NaRhSe2 (space group R-3m), Cr substituting for Rh, 1 in 7 by PET-OMat-S (machine-learned potential) -> substitution energy -0.3 eV
Sn3Pb3SeTe5 (space group P2/m), (110) slab, 7.7 Å thin film by PBEsol -> surface energy 0.4 J/m²
Rh3HfGe2 (space group P63/mmc) by PET-MAD-S 1.6 (machine-learned potential) (remark: without LO-TO splitting) -> highest zone-center phonon frequency 244 cm⁻¹
Co2HfB2 (space group I4/mmm), (100) slab, 3.4 Å thin film by HSE06 -> theoretical band gap 0.0 eV
PtYbGe (space group Pnma), (010) slab, 8.7 Å thin film by HSE06 (remark: doubtful) -> density of states within about 0.2 eV of the Fermi level 0.339 states/eV per atom
Mg2SeTe (space group P4/mmm), (110) slab, 17.1 Å thin film by r2SCAN -> surface energy 0.2 J/m²
Mo3TaSe6Te2 (space group P3m1), Cl substitutional on Se (site 1 of 6), 1 out of 18 by r2SCAN+rVV10 (remark: doubtful: the run may have ended in a false, metastable or unconverged electronic or spin state) -> density of states within about 0.4 eV of the Fermi level 0.366 states/eV per atom, spin polarisation near the Fermi level -2.69 %, net spin moment of the cell 2.377 μB
SrSnF6 (space group Fm-3m), Ga substituting for Sn, 1 in 4 by r2SCAN+rVV10 -> net spin moment of the cell 1 μB, largest spin moment on one atom 0.163 μB
Mg2Y3Au2AgIn (space group Cm) by PBEsol -> density of states within about 0.4 eV of the Fermi level 0.661 states/eV per atom
Y4N2STeSe (space group Cm) by r2SCAN -> mean distance from Te to its 6 nearest neighbours 3.204 Å, mean distance from Se to its 6 nearest neighbours 3.095 Å
Ga4InN5 (space group Imm2), neutral vacant N site (next to 2 Ga and 2 In), 30-atom supercell, elemental reference states by r2SCAN -> formation energy 2.6 eV
NiCo3 (space group R-3m), (11-20) slab, 3.7 Å thin film by PBEsol -> net magnetic moment 1.5 μB per atom
alpha-IrLi2O3 (space group C2/m) by HISS+SOC -> theoretical smallest direct gap 1.985 eV [experiment: band gap 0.34 eV (optical conductivity onset)]
In2S3 (space group Cm), 2D sheet, 3L by mTASK (remark: doubtful) -> ionization potential 6.6 eV
Co2RhMo (space group P3m1), (11-20) slab, 6.6 Å thin film by r2SCAN+rVV10 -> density of states within about 0.2 eV of the Fermi level 0.986 states/eV per atom, spin polarisation near the Fermi level -30.99 %, largest spin moment on one atom 2.175 μB
CuPt2Ti (space group P4/mmm), (110) slab, 6.8 Å thin film by r2SCAN+SOC -> surface energy 1.6 J/m²